{"formula": "tetragonal tungstic oxide", "sg": "#129", "xc": "DFT (LDA)", "polycrystalline shear modulus in the Voigt-Reuss-Hill approximation [GPa]": 105.8, "E_VRH [GPa]": 271.8, "E − E(P6/mmm) [meV/atom]": -18.08, "Poisson's ratio from the Hill-averaged bulk and shear moduli": 0.285, "speed of sound (longitudinal, polycrystalline) [km/s]": 7.068}
{"formula": "Pb5 S2 Se3", "sg": "#71", "case": "at 0.5 GPa", "xc": "MACE-MPA-0 (machine-learned potential)", "mean atomic volume [Å³ per atom]": 29}
{"formula": "Cl1 Li1 O6 Pt1", "sg": "#149", "case": "on the lattice of LiNiO6Cl", "xc": "DFT-PBE", "computed band-gap energy [eV]": 1.4}
{"formula": "TiVSi2", "sg": "Pmm2", "case": "+2.4% biaxial strain in the (010) plane, other dimensions held", "xc": "DFT-PBE", "average DOS within approximately ±0.4 eV of the Fermi level [states/eV per atom]": 0.742, "strain-induced change in total energy [meV/atom]": 13.31, "mean in-plane normal stress in the tension-positive convention [GPa]": 6.291}
{"formula": "IrO2", "sg": "P42/mnm", "xc": "DFT-PBEsol", "average DOS within approximately ±0.2 eV of the Fermi level [states/eV per atom]": 0.483}
{"formula": "C1 N1 Ta1 V1", "sg": "#8", "xc": "DFT-PBE", "crystal density [g/cm³]": 10.49, "mean NN distance [Å]": 2.129, "lattice parameter a [Å]": 7.454, "b-axis lattice constant [Å]": 2.920, "lattice parameter c [Å]": 5.037, "angle β between the conventional lattice vectors a and c [°]": 131.9}
{"formula": "Co1 Si4 Ti2 Zr1", "sg": "#6", "xc": "PET-OMat-S (machine-learned potential)", "formation energy from the elements [eV/atom]": -0.6}
{"formula": "ScCd2", "sg": "P6/mmm", "case": "at 3 GPa", "xc": "vdW-DF-cx", "frequency of the lowest Γ-point optical mode (negative values denote imaginary frequencies) [cm⁻¹]": 47.94}
{"formula": "MoSe2", "case": "sheet, +1% biaxial strain in its plane", "xc": "DFT (LDA)", "E_vac − E_VBM [eV]": 5.6}
{"formula": "TaNbCN", "sg": "C2", "xc": "SevenNet-l3i5 (machine-learned potential)", "K0 [GPa]": 321}
{"formula": "Ba1 Ga1 Li1 P2", "sg": "#119", "case": "-1% uniaxial strain along [001]", "xc": "MACE-MPA-0 (machine-learned potential)", "strain-induced change in total energy [meV/atom]": 0.437, "σ (uniaxial, tension positive) [GPa]": -0.632}
{"formula": "Ag2 Au1 In3", "sg": "#38", "xc": "PBE+D3(BJ)", "formation energy from the elements [eV/atom]": 0.0}
{"formula": "Ba2 Co1 Mo1 O6", "sg": "#225", "case": "at 4.5 GPa", "xc": "LAK", "magnetic moment [μB per atom]": 0.3}
{"formula": "O6 Si2 Sn1", "sg": "#5", "xc": "HSE06@PBE", "computed band-gap energy [eV]": 5.1}
{"formula": "zinc blende gallium(III) nitride", "sg": "#216", "case": "at 2 GPa", "experimental value": "GaN (F-43m) at ambient pressure: highest zone-centre phonon 552 cm⁻¹", "xc": "DFT-PBEsol", "remark": "without LO-TO splitting", "highest-frequency Γ mode without LO–TO splitting [cm⁻¹]": 542}
{"formula": "Al1 B3 N4", "sg": "#44", "xc": "GFN1-xTB (tight binding)", "remark": "doubtful: it relaxed to a cell whose proportions differ from the given one's by over 8%", "mh* (harmonic average over directions) [m_e]": 1.353}